DFT results

Within GGA-PBEsol, Al1 Co1 Ru1 (Cmcm) (-1.6% biaxial strain in the (001) plane) is found to have a lowest Γ-point phonon frequency excluding acoustic modes (imaginary reported as negative) of 15.89 cm-1.

Al3 In1 P4 (Pmm2) was studied in r²SCAN+D3(BJ)-ATM, where its lowest Γ-point phonon frequency excluding acoustic modes (imaginary reported as negative) equals 84.41 cm-1, its orientationally averaged electronic relative permittivity ε_r,∞ equals 7.809 and its orientationally averaged refractive index in the long-wavelength limit equals 2.795.

Within GGA-PBEsol, Al1 Mn1 Sn1 (Pnma) (+1.6% biaxial strain in the (001) plane, other dimensions held) is found to have a lowest Γ-point phonon frequency excluding acoustic modes (imaginary reported as negative) of 89.15 cm-1.

Within HSE12, Zn2ScPd2 (C2/m) (on the lattice of Mg2ScPd2) is found to have a lowest Γ-point phonon frequency excluding acoustic modes (imaginary reported as negative) of 44.25 cm-1.

Within PET-OMAD-S (machine-learned potential), Ge2 Hf1 Ti3 (I4mm) is found to have a lowest Γ-point phonon frequency excluding acoustic modes (imaginary reported as negative) of 107.6 cm-1.

Fe5Ru (C2/m) was studied in r²SCAN, where its lowest Γ-point phonon frequency excluding acoustic modes (imaginary reported as negative) equals 152.2 cm-1.

Ca1 Hf2 O6 Pb1 (Imm2) was studied in SevenNet-0 (machine-learned potential), where its lowest Γ-point phonon frequency excluding acoustic modes (imaginary reported as negative) equals -26.89 cm-1.

CdPb2S3 (Immm) (+1.6% biaxial strain in the (001) plane, other dimensions held) was studied in GGA-PBEsol, where its lowest Γ-point phonon frequency excluding acoustic modes (imaginary reported as negative) equals -59.74 cm-1.

V3C2Si (P63/mmc) was studied in HSE06, where its lowest Γ-point phonon frequency excluding acoustic modes (imaginary reported as negative) equals 89.64 cm-1.

Cd1 Mg2 Se4 Zn1 (P4̄m2) was studied in GGA-PBEsol, where its lowest Γ-point phonon frequency excluding acoustic modes (imaginary reported as negative) equals 40.10 cm-1, its orientationally averaged electronic relative permittivity ε_r,∞ equals 5.977, its Tr(κ_L)/3 at 300 K equals 6.188 W/(m K), its lattice contribution to the thermal conductivity normal to the c axis at 300 K equals 7.052 W/(m K), its κ_L,c(300 K) equals 4.460 W/(m K) and its Tr(κ_L)/3 at 300 K with zero isotopic mass variance equals 6.407 W/(m K).

Within PET-OMAD-S (machine-learned potential), C1 Ga1 W2 (R3m) is found to have a lowest Γ-point phonon frequency excluding acoustic modes (imaginary reported as negative) of 89.91 cm-1.

C2 Hf4 In1 Se1 (P6̄m2) was studied in GGA-PBEsol, where its lowest Γ-point phonon frequency excluding acoustic modes (imaginary reported as negative) equals 62.03 cm-1, its phonon resistivity ρ_ph perpendicular to c at T = 300 K equals 11.74 μΩ·cm, its phonon resistivity ρ_ph parallel to c at T = 300 K equals 31.38 μΩ·cm, its electron-phonon coupling parameter equals 0.127 and its electron MFP at 300 K equals 20.51 nm.

Mg2Zn5S7 (R3m) was studied in GGA-PBEsol, where its lowest Γ-point phonon frequency excluding acoustic modes (imaginary reported as negative) equals 29.65 cm-1, its orientationally averaged electronic relative permittivity ε_r,∞ equals 5.498, its orientationally averaged refractive index in the long-wavelength limit equals 2.345 and its optical birefringence (extraordinary minus ordinary) equals -0.034.

Ag2 Cd1 Se1 Si1 Te3 (Cm) was studied in LDA, where its lowest Γ-point phonon frequency excluding acoustic modes (imaginary reported as negative) equals 29.14 cm-1.

Within r²SCAN, chalcopyrite CuInSe2 (I-42d) (+1.6% uniaxial strain along [110]) is found to have a lowest Γ-point phonon frequency excluding acoustic modes (imaginary reported as negative) of 57.87 cm-1, a Tr(κ_L)/3 at 300 K of 7.282 W/(m K), a lattice contribution to the thermal conductivity normal to the c axis at 300 K of 7.314 W/(m K), a κ_L,c(300 K) of 7.218 W/(m K) and a Tr(κ_L)/3 at 300 K with zero isotopic mass variance of 7.320 W/(m K). In the lab, unstrained CuInSe2 (I-42d) shows a thermal conductivity of 4.6 W/(m K) (300 K). In the lab, unstrained CuInSe2 (chalcopyrite, I-42d) shows a thermal conductivity of 3.7 W/(m K) (300 K) and a thermal conductivity of 0.09 W/(cm K).

BaAu2Ga2 (I4/mmm) (+2.25% uniaxial strain along [001]) was studied in GGA-PBEsol, where its lowest Γ-point phonon frequency excluding acoustic modes (imaginary reported as negative) equals 58.30 cm-1.